1. Cr-In compound Cr₂In (No. 139), under +1.8% shear between [100] and [001]: r2SCAN density of states within about 0.2 eV of the Fermi level 0.779 states/eV per atom, mean Fermi velocity 3.391 10⁵ m/s, energy relative to the unstrained cell 1.417 meV/atom, shear stress 1.744 GPa
2. ReMoO₆ (rhenium molybdenum oxide) (No. 123), in the unit cell of CrMoO₆: PBEsol density of states within about 0.2 eV of the Fermi level 0.146 states/eV per atom
3. PtPd2NiGe4 (Pm), -2.25% biaxial strain in the (001) plane: PBE density of states within about 0.2 eV of the Fermi level 0.357 states/eV per atom, energy relative to the unstrained cell 8.827 meV/atom, mean in-plane stress, positive in tension -3.980 GPa
4. NbSeF2 (P4/mmm): SCAN density of states within about 0.2 eV of the Fermi level 0.529 states/eV per atom, mean Fermi velocity 4.639 10⁵ m/s
5. Rh (No. 225): PBEsol density of states within about 0.2 eV of the Fermi level 1.216 states/eV per atom, mean Fermi velocity 6.429 10⁵ m/s
6. Pb₃C₂Ge (No. 156): PBE density of states within about 0.2 eV of the Fermi level 0.231 states/eV per atom
7. Cu₂PbGeO₄ (No. 164): r2SCAN density of states within about 0.2 eV of the Fermi level 0.375 states/eV per atom
8. B27 FeB, (001) biaxial strain, ε = +0.8%: PBEsol density of states within about 0.2 eV of the Fermi level 0.796 states/eV per atom, spin polarisation near the Fermi level -74.75 %, largest spin moment on one atom 1.198 μB, energy relative to the unstrained cell 1.481 meV/atom, mean in-plane stress, positive in tension 4.226 GPa; vs observed: unstrained FeB (Pnma): ordered moment 1.1 μB (for Fe, 4 K, magnetisation)
9. L12 Pd3Mn (Pm-3m): PBE density of states within about 0.2 eV of the Fermi level 0.952 states/eV per atom, mean Fermi velocity 3.427 10⁵ m/s, spin polarisation near the Fermi level -14.68 %, shear modulus (Hill average) 57.58 GPa, Young's modulus (Hill average) 153.2 GPa, elastic constant C11 194.7 GPa
10. Ag-In-Sn compound Ag₆InSn (No. 25): r2SCAN+D3(BJ)+SOC density of states within about 0.2 eV of the Fermi level 0.294 states/eV per atom
11. In₅PSb₄ (No. 160): PW91 (remark: doubtful) density of states within about 0.2 eV of the Fermi level 0.046 states/eV per atom
12. ZrTi2PdSi4 (Pm), -1.5% uniaxial strain along [010]: PBEsol (remark: doubtful: the average over energy may be far from the value at the Fermi level itself, and can even change the other way) density of states within about 0.2 eV of the Fermi level 0.622 states/eV per atom